First-principles data

compound & space group & case & method & remark & result & expt. \\
\hline
Ta2NbPt & Fm-3m, #225 & - & rMS-RPBEl & - & E_f -0.32 eV/atom & - \\
Ba2MgS2Br2 & I4/mmm, #139 & -1% biaxial strain in the (100) plane & r2SCANh & - & calculated minimum vertical band gap 3.898 eV & - \\
SnTe2 & P2_1/c, #14 & - & HSEsol+SOC & - & calculated band gap 0.51 eV & - \\
InGa4P5 & Imm2, #44 & - & HSE06 & - & calculated minimum vertical band gap 2.236 eV & - \\
zinc-blende SiGe & - & at 1.5 GPa & WC & - & volume 21.4 Å^3/atom & - \\
Mg2PN3 & Cmc2_1, #36 & +2% biaxial strain in the (100) plane, other dimensions held & HSE06+BSE & - & binding energy of the lowest zero-momentum exciton 0.558 eV; energy of the lowest optically active exciton 5.114 eV; refractive index n at 589 nm with electron-hole interaction 2.140 & - \\
Sr2GaO4 & I4/mmm, #139 & on the lattice of Sr2AlO4 & HSE06 & doubtful: the average over energy may be far from the value at the Fermi level itself, and can even change the other way & electronic DOS in a window of about ±0.2 eV centered on the Fermi energy 0.900 states/eV per atom & - \\
Li2InAlS2Se2 & C2, #5 & - & PET-OMat-S (machine-learned potential) & - & volume 23.4 Å^3/atom & - \\
SiO2 & Ibam, #72 & - & DD-RSH-CAM & - & calculated minimum vertical band gap 11.03 eV & SiO2 (P42/mnm): optical gap 8.75 eV (single crystal, 290 K, optical absorption threshold) \\
HfO2 & Pa-3, #205 & on the lattice of RuO2 & HSE06 & - & minimum optical phonon frequency ω_min at the Γ point (imaginary modes negative) -253.4 cm^-1 & - \\
La2Ge2S & R-3m & - & LDA & - & electronic DOS in a window of about ±0.2 eV centered on the Fermi energy 0.354 states/eV per atom & - \\
AgNiIn2Bi2 & F222, #22 & - & HSE06 & - & volume 22.6 Å^3/atom & - \\
Ca2TlInBr5Cl & P1, #1 & - & DD-RSH-CAM & - & calculated band gap 5.34 eV & - \\
Sr4La2AlInO2 & I4/mmm, #139 & - & HISS & - & calculated band gap 0.00 eV & - \\
Hf2Al & P6_3/mmc, #194 & - & PBEsol & - & electronic DOS in a window of about ±0.2 eV centered on the Fermi energy 0.826 states/eV per atom; G_Hill 64.09 GPa; E_VRH 163.0 GPa; elastic stiffness coefficient c11 208.8 GPa; elastic stiffness coefficient c12 105.3 GPa; elastic stiffness coefficient c13 54.87 GPa & - \\
CsLuTeSe & R3m & - & r2SCAN & - & volume 34.7 Å^3/atom & - \\